Simulation summary

Compound & Space group & Case & Method & Calculated band gap [eV] & experimental value \\
\hline
chalcopyrite magnesium silicon phosphide & I-42d & (110) facet, t_film = 4.1 Å & HSE06@PBE & 2.02 & bulk MgSiP2 (chalcopyrite, I-42d): band gap = 2.34 eV (UV-vis-NIR transmittance) \\